{"formula": "VIr7", "sg": "Fm-3m", "case": "neutral O interstitial, 32-atom cell", "xc": "r²SCAN", "density of states within about 0.4 eV of the Fermi level [states/eV per atom]": 0.700}
{"formula": "Ru2Rh9Pt", "sg": "P4/mmm, No. 123", "case": "neutral Rh-site vacancy (V_Rh) (site 3 of 4), 48-atom supercell", "xc": "GGA-PBEsol", "density of states within about 0.4 eV of the Fermi level [states/eV per atom]": 1.238}
{"formula": "Cu6NbWTe8", "sg": "P-4m2, No. 115", "xc": "BEEF-vdW", "density of states within about 0.4 eV of the Fermi level [states/eV per atom]": 0.584}
{"formula": "L12 Ni3Ge", "sg": "Pm-3m, No. 221", "xc": "mBEEF", "density of states within about 0.4 eV of the Fermi level [states/eV per atom]": 0.628}
{"formula": "CoAu2AgIn", "sg": "P3m1, No. 156", "xc": "OFR2", "density of states within about 0.4 eV of the Fermi level [states/eV per atom]": 0.612, "spin polarisation near the Fermi level [%]": -45.95, "largest spin moment on one atom [μB]": 1.681}
{"formula": "Mg4ScRh5", "sg": "P4/mmm", "case": "Ca substituting for Mg (next to 5 Mg, 8 Rh and 1 Sc), 1 in 16", "xc": "r²SCAN", "density of states within about 0.4 eV of the Fermi level [states/eV per atom]": 0.487}
{"formula": "Ni3Si2Ge2", "sg": "Cm, No. 8", "xc": "LDA", "density of states within about 0.4 eV of the Fermi level [states/eV per atom]": 0.343}
{"formula": "CuMnZrS4", "sg": "Imma, No. 74", "case": "As substitutional on S (As_S) (next to 1 Cu, 1 Mn and 2 Zr), on 1 of 16 sublattice sites", "xc": "HSE06", "density of states within about 0.4 eV of the Fermi level [states/eV per atom]": 0.222, "spin polarisation near the Fermi level [%]": 85.41, "net spin moment of the cell [μB]": 15, "largest spin moment on one atom [μB]": 4.153}
{"formula": "Cu2Zn3", "sg": "Fdd2", "case": "neutral Zn vacancy (site 1 of 2), 30-atom cell", "xc": "r²SCAN", "remark": "doubtful", "density of states within about 0.4 eV of the Fermi level [states/eV per atom]": 0.196}
{"formula": "MgPd2Ag", "sg": "P4/mmm, No. 123", "case": "neutral Ag-site vacancy (V_Ag), 32-atom supercell", "xc": "rev-vdW-DF2", "density of states within about 0.4 eV of the Fermi level [states/eV per atom]": 0.357}
{"formula": "MoNiCu2", "sg": "P4mm, No. 99", "case": "Co substitutional on Ni (Co_Ni), on 1 of 8 sublattice sites", "xc": "GGA-PBEsol", "density of states within about 0.4 eV of the Fermi level [states/eV per atom]": 0.695, "spin polarisation near the Fermi level [%]": -2.72, "net spin moment of the cell [μB]": 0.516, "largest spin moment on one atom [μB]": 0.448}
{"formula": "TaW3S5Te3", "sg": "Pm, No. 6", "case": "neutral Te-site vacancy (V_Te) (site 1 of 3), 24-atom supercell", "xc": "r2SCAN+SOC", "density of states within about 0.4 eV of the Fermi level [states/eV per atom]": 0.362}
{"formula": "Hf3Ta2NbC6", "sg": "P3m1, No. 156", "case": "Zr substitutional on Hf (Zr_Hf) (site 2 of 3), on 1 of 9 sublattice sites", "xc": "HSEsol", "density of states within about 0.4 eV of the Fermi level [states/eV per atom]": 0.202}
{"formula": "Ti5SbP2", "sg": "I4/mcm, No. 140", "xc": "HSE06", "density of states within about 0.4 eV of the Fermi level [states/eV per atom]": 0.441}
{"formula": "Cu2Sb-type MnAlGe", "sg": "P4/nmm, No. 129", "case": "Hg substitutional on Al (Hg_Al), on 1 of 8 sublattice sites", "xc": "GGA-PBEsol", "density of states within about 0.4 eV of the Fermi level [states/eV per atom]": 0.534, "spin polarisation near the Fermi level [%]": -29.78, "net spin moment of the cell [μB]": 15.05, "largest spin moment on one atom [μB]": 2.014}
{"formula": "PdSn5", "sg": "Fmmm", "xc": "HSEsol", "density of states within about 0.4 eV of the Fermi level [states/eV per atom]": 0.399}
{"formula": "Ti7Al6", "sg": "R-3m, No. 166", "case": "neutral antisite Ti on the Al sublattice (Ti_Al), 52-atom supercell", "xc": "r²SCAN", "density of states within about 0.4 eV of the Fermi level [states/eV per atom]": 0.820}
{"formula": "RuRh7Pt4", "sg": "P-3m1, No. 164", "case": "Al substitutional on Pt (Al_Pt) (site 1 of 2), doped with 6.25% aluminum", "xc": "rMS-RPBEl", "density of states within about 0.4 eV of the Fermi level [states/eV per atom]": 1.297}
{"formula": "Zr3Te", "sg": "P4/mmm, No. 123", "case": "S substitutional on Te (S_Te), on 1 of 8 sublattice sites", "xc": "GGA-PBEsol", "density of states within about 0.4 eV of the Fermi level [states/eV per atom]": 0.909}
{"formula": "ZrTiSe2Te2", "case": "Br substitutional on Te (Br_Te) (site 4 of 4) in a sheet, on 1 of 12 sublattice sites", "xc": "AM05", "remark": "doubtful", "density of states within about 0.4 eV of the Fermi level [states/eV per atom]": 0.474}
{"formula": "C15b MgYNi4", "case": "neutral antisite Ni on the Y sublattice (Ni_Y), 24-atom supercell", "xc": "mBEEF", "density of states within about 0.4 eV of the Fermi level [states/eV per atom]": 0.967}
{"formula": "MgHfPd2", "sg": "P6_3/mmc, No. 194", "case": "Cu substitutional on Pd (Cu_Pd), on 1 of 16 sublattice sites", "xc": "SCAN+rVV10", "density of states within about 0.4 eV of the Fermi level [states/eV per atom]": 0.559}
{"formula": "V5P3", "sg": "P63/mcm", "case": "neutral C interstitial, 32-atom cell", "xc": "LDA", "density of states within about 0.4 eV of the Fermi level [states/eV per atom]": 0.877}
{"formula": "Sr2Cu", "sg": "I4/mcm, No. 140", "xc": "LDA", "density of states within about 0.4 eV of the Fermi level [states/eV per atom]": 0.811}
{"formula": "NaCl-type InAs", "case": "Pb substitutional on In (Pb_In), on 1 of 16 sublattice sites", "xc": "HSE06", "density of states within about 0.4 eV of the Fermi level [states/eV per atom]": 0.478}
{"formula": "Mn", "sg": "P6/mmm, No. 191", "xc": "PBEsol+SOC", "density of states within about 0.4 eV of the Fermi level [states/eV per atom]": 1.169}
{"formula": "ScPt3Al2", "sg": "P6_3/mmc, No. 194", "case": "neutral antisite Pt on the Sc sublattice (Pt_Sc), 48-atom supercell", "xc": "LDA", "density of states within about 0.4 eV of the Fermi level [states/eV per atom]": 0.325}
{"formula": "6R-TaS2", "case": "Si substitutional on S (Si_S) (site 3 of 4), on 1 of 16 sublattice sites", "xc": "r2SCAN+D3(BJ)", "density of states within about 0.4 eV of the Fermi level [states/eV per atom]": 0.517}
{"formula": "Sr2AgGeSi2", "sg": "Fmmm, No. 69", "case": "C substitutional on Si (C_Si), on 1 of 8 sublattice sites", "xc": "r²SCAN", "density of states within about 0.4 eV of the Fermi level [states/eV per atom]": 0.193}
{"formula": "V2Sn2SSe7", "sg": "Cm, No. 8", "xc": "HSE06+D3(BJ)", "remark": "doubtful: the cell isn't fully relaxed", "density of states within about 0.4 eV of the Fermi level [states/eV per atom]": 0.357, "spin polarisation near the Fermi level [%]": 38.20, "largest spin moment on one atom [μB]": 1.775}
{"formula": "Sc5GeS5", "sg": "C2/m", "xc": "r2SCAN+SOC", "density of states within about 0.4 eV of the Fermi level [states/eV per atom]": 0.222}
{"formula": "paramelaconite (Cu4O3)", "xc": "r2SCAN+D3(BJ)", "density of states within about 0.4 eV of the Fermi level [states/eV per atom]": 0.165, "spin polarisation near the Fermi level [%]": -7.63, "largest spin moment on one atom [μB]": 0.626, "measured": "ordered moment 0.46 μB (for Cu, on Cu²⁺, the only magnetic site, by neutron diffraction, on a natural single crystal)"}